First-principles data

* hcp silicon: rev-vdW-DF2 volume 14.7 A^3/atom [experimental value: Si (Fd-3m): volume = 20.02 Å³/atom (298 K, diffraction)]
* AlGa₆As₆Sb (space group R3m), +3% (11-20) biaxial strain: r²SCAN volume 24.7 A^3/atom
* Au2Cu3NiSn2 (space group Amm2): HSE12+SOC volume 15.6 A^3/atom
* Bi3S3O2 (space group I4/mmm), at 4 GPa: rev-vdW-DF2 volume 19.8 A^3/atom [experimental value: Bi3S3O2 (I4/mmm) at ambient pressure: volume = 20.31 Å³/atom (diffraction)]